Calculated properties

hcp Ru in P63/mmc by MACE-MPA-0 (machine-learned potential) -> volume 13.9 Å^3/atom [experiment: volume = 13.57 Å³/atom (diffraction)]
IrInO4 in P21/c by CHGNet 0.3.0 (machine-learned potential) -> volume 12.1 Å^3/atom
Sc2Ta3C4 in C2/m, (001) surface, 13.7 Å film by r2SCAN -> workfunction 2.62 eV
lanthanum ruthenium nickel arsenide LaRuNiAs₂ in P4/nmm, (100)-oriented surface, 4.2-Å-thick slab by BEEF-vdW -> density of states N(E) averaged over approximately E_F ± 0.2 eV 0.923 states/eV per atom
NiCO3 in R-3c by r2SCAN (remark: not the ground state) -> cell length a 4.598 Å, c 14.61 Å [experiment: a = 4.602, c = 14.729 Å (calcite structure, powder, 300 K, energy-dispersive XRD)]
CsRbIn2O2 in Cm by SevenNet-l3i5 (machine-learned potential) -> volume 29.2 Å^3/atom
Nb3Al2C in P4132, Cr substituting for Nb, 4.17% Cr by r2SCAN -> cell length a 7.080 Å, average bond length at the dopant site (2 nearest neighbors) 2.112 Å, ΔV_atom/V_atom -0.618 %
iridium antimonide IrSb in P6₃/mmc, (112̄0)-oriented surface, 12.0-Å-thick slab by HSE06 -> density of states N(E) averaged over approximately E_F ± 0.2 eV 0.314 states/eV per atom
nickel gallium silicide Ni₂GaSi in P4/mmm, (110)-oriented surface, 7.9-Å-thick slab by WC (remark: doubtful: it includes the strain energy of another functional's geometry) -> E_surf 1.15 J m⁻²
calcium zirconium nickel antimonide CaZrNi₂Sb₂ in R3m, (112̄0)-oriented surface, 8.7-Å-thick slab by LDA (remark: doubtful: it includes the strain energy of another functional's geometry) -> E_surf 1.52 J m⁻²
ordered Cd₀.₅Zn₀.₅S₀.₇₅Se₀.₂₅ in Fmm2, copper-on-zinc substitution (Cu_Zn), with 10% copper by r2SCAN -> net spin magnetic moment per cell 1 μ_B, maximum local spin moment 0.404 μ_B
NbPtCu intermetallic in P6̄m2, neutral copper vacancy (V_Cu), 36-atom supercell, elemental reference states by PET-OMAD-S (machine-learned potential) -> formation enthalpy 1.12 eV
FeZn intermetallic in P4/mmm, (110)-oriented surface, 7.1-Å-thick slab by r2SCAN+rVV10 -> density of states N(E) averaged over approximately E_F ± 0.2 eV 0.638 states/eV per atom, electron spin polarization in an energy window around E_F -45.25 %, maximum local spin moment 2.952 μ_B
4H-Ag in P6₃/mmc, substitutional tin dopant (Sn_Ag) (site 1 of 2), 1/36 substitution by HSE06 (remark: doubtful) -> density of states N(E) averaged over approximately E_F ± 0.4 eV 0.226 states/eV per atom
zirconium tantalum platinum selenide ZrTa₂Pt₂Se₁₀ in P3m1, neutral tantalum vacancy (V_Ta) (site 2 of 2), supercell of 45 atoms by HSE06+D3(BJ) -> density of states N(E) averaged over approximately E_F ± 0.4 eV 0.235 states/eV per atom
Zr₃Ag intermetallic in Pm3̄n by r2SCAN -> density of states N(E) averaged over approximately E_F ± 0.4 eV 1.078 states/eV per atom